Li16Nb2ON8 (R-3) by r²SCAN => theoretical smallest direct gap 4.04 eV
CsLaPo2 (R3m) by HSEsol => theoretical smallest direct gap 2.49 eV, density ρ 6.41 g/cm3, energy above the lowest-energy combination of other phases 14 meV atom⁻¹
ordered Na3Ta0.5Nb0.5Se4 (Pm, no. 6) by HSE => theoretical smallest direct gap 3.12 eV, density ρ 3.32 g/cm3, energy above the lowest-energy combination of other phases 9 meV atom⁻¹
NiFeO(PO4) (C2/c, no. 15) by r²SCAN => theoretical smallest direct gap 1.14 eV
Cs2KYCl6 (Fm-3m, no. 225) by GGA-PBE => theoretical smallest direct gap 5.12 eV
LaBiO3 (Pnma, no. 62) by HSE => theoretical smallest direct gap 3.59 eV
Ba2Mg(BO3)2 (R-3m, no. 166) by HSE => theoretical smallest direct gap 6.55 eV, density ρ 5.03 g/cm3, energy above the lowest-energy combination of other phases -14 meV atom⁻¹
ordered Cs0.75Li0.25Pb (Pmmn, no. 59) by r²SCAN => theoretical smallest direct gap 1.03 eV
CuScS2 (P3m1, no. 156) by r2SCANh => theoretical smallest direct gap 2.47 eV, density ρ 3.94 g/cm3, energy above the lowest-energy combination of other phases -28 meV atom⁻¹ [expt.: smallest direct gap = 2.3 eV (optical absorption)]
La2MgMnO6 (Fm-3m, no. 225) by r2SCAN+U => theoretical smallest direct gap 3.15 eV
TlP6Cl (Pc, no. 7) by LDA => theoretical smallest direct gap 0.47 eV
CsKO2 (Imm2) by HSE => theoretical smallest direct gap 3.39 eV